Relaxed structures from a DFT study of interstitial Cu in AlF3 (R-3c)

They can include metastable forms and reference structures, such as a clean host or a free molecule. Learned potentials proposed many of the starting structures, and made any amorphous part.

A periodic cell (Al16CuF48, charge +2, atomic moments summing to 1 μB), relaxed in r2SCAN with forces of up to 0.12 eV/Å left:
65
Lattice="-4.884 -8.4593 0 -9.768 0 0 -4.884 -2.8198 -8.323" pbc="T T T"
Al -19.524 -11.273 -8.318
Al -14.689 -11.271 -8.304
Al -17.074 -7.069 -8.318
Al -12.234 -7.048 -8.277
F -14.205 -9.87 -7.292
F -9.339 -9.872 -7.292
F -16.105 -8.16 -7.305
F -11.198 -8.125 -7.324
F -13.681 -7.369 -7.315
F -8.768 -7.375 -7.307
F -6.877 -5.654 -7.264
F -11.759 -5.626 -7.319
F -13.648 -3.91 -7.288
F -8.805 -3.91 -7.267
F -6.319 -3.161 -7.27
F -11.227 -3.12 -7.29
Al -14.688 -8.465 -6.283
Al -9.756 -8.469 -6.268
Al -12.191 -4.21 -6.269
Al -7.356 -4.229 -6.311
F -15.648 -9.538 -5.214
F -10.798 -9.528 -5.215
F -8.336 -8.799 -5.212
F -13.241 -8.723 -5.25
F -10.209 -7.064 -5.23
F -15.105 -7.033 -5.238
F -13.177 -5.314 -5.234
F -8.307 -5.293 -5.162
F -10.753 -4.556 -5.208
F -12.646 -2.837 -5.204
F -5.964 -4.556 -5.077
F -7.738 -2.839 -5.148
Al -17.086 -9.881 -4.203
Al -12.264 -9.744 -4.228
Al -14.543 -5.7 -4.234
Al -9.81 -5.69 -4.196
F -11.194 -2.518 -3.153
F -6.902 -8.491 -3.123
F -11.786 -8.429 -3.137
F -13.656 -6.715 -3.118
F -8.763 -6.721 -3.116
F -6.381 -6 -3.15
F -11.204 -5.947 -3.122
F -9.183 -4.231 -3.131
Cu -7.057 -4.228 -3.137
F -4.576 -4.23 -3.13
F -6.388 -2.458 -3.106
F -8.764 -1.733 -3.144
F -3.883 -1.747 -3.139
Al -12.203 -7.038 -2.06
Al -9.808 -2.771 -2.068
Al -7.379 -7.174 -2.033
Al -4.776 -2.759 -2.026
F -5.954 -3.896 -1.172
F -12.648 -5.62 -1.064
F -7.734 -5.617 -1.118
F -10.753 -3.903 -1.057
F -8.306 -3.167 -1.102
F -8.358 -8.194 -1.013
F -13.219 -8.12 -1.049
F -10.765 -7.377 -1.049
F -5.915 -7.39 -1.044
F -3.409 -3.141 -1.025
F -10.21 -1.395 -1.036
F -5.338 -1.42 -1.03
